First-principles data

formula, symmetry, theory, remark, magnetic moment per atom [μ_B/atom], experiment
AlMn₂O₆, P4₂/mnm, r2SCAN meta-GGA, the magnetic order is undecided, 0.00, -
CsFeOsSc₄Te₂, Cmmm, r2SCAN meta-GGA, the magnetic order is undecided, 0.00, -
Br₅Mg₂PZn₂, P2₁/m, r2SCAN meta-GGA, -, 0.00, -
ordered Zr₀.₅Ti₂.₅N₂, C2/m, r2SCAN meta-GGA, -, 0.00, -
InNi₄Sm, F-43m, r2SCAN meta-GGA, 4f moments left out, 0.00, -
Zn5TeS4, I-4, r2SCAN meta-GGA, -, 0.00, -
Ni₁₆O₃₂PoSi₇, P-43m, B3LYP, -, 0.00, -
TiSb2, C2/m, DFT (PBEsol), -, 0.00, -
Ag₃Ge₂Hg₂NaS₈, P-4, r2SCAN meta-GGA, -, 0.00, -
Ac3SiS2, Pmma, r2SCAN meta-GGA, -, 0.00, -
Ag2CuPS4, I-42m, HSE06 hybrid DFT, -, 0.00, -
BaCu2Si, Pmmn, r2SCAN meta-GGA, -, 0.00, -
Hf₅N₁₀Zr₄, P6₃/mmc, r2SCAN meta-GGA, -, 0.00, -
FO₂Ta, P3₁21, HSE06 hybrid DFT, -, 0.00, -
As₂C₅Hf₄Ti₄, Pmma, r2SCAN meta-GGA, -, 0.00, -
TaNb8Te, P21/c, r2SCAN meta-GGA, -, 0.00, -
La₆N₂SnZn, Fm-3m, r2SCAN meta-GGA, -, 0.00, -
K₂Mg₂SSe₂, I-4m2, HSE06 hybrid DFT, -, 0.00, -
h-BN-type OZn, P6₃/mmc, HSE06 hybrid DFT, -, 0.00, "OZn (P63mc): saturation moment per atom = 0.0045 μB (298 K, defect-induced, 480 nm sputtered oxygen-tuned film; thicker films diamagnetic, SQUID magnetometry)"
AlSi₂Y, P-3m1, r2SCAN meta-GGA, -, 0.00, -
TaPt5Be, P4/mmm, r2SCAN meta-GGA, -, 0.00, -
LaPd₅Sb, R-3, r2SCAN meta-GGA, -, 0.00, -
L10 FePt, -, r2SCAN meta-GGA, -, 1.78, net moment = 1.7 μB/atom
N₄W₂Zn, Pmn2₁, r2SCAN meta-GGA, -, 0.00, -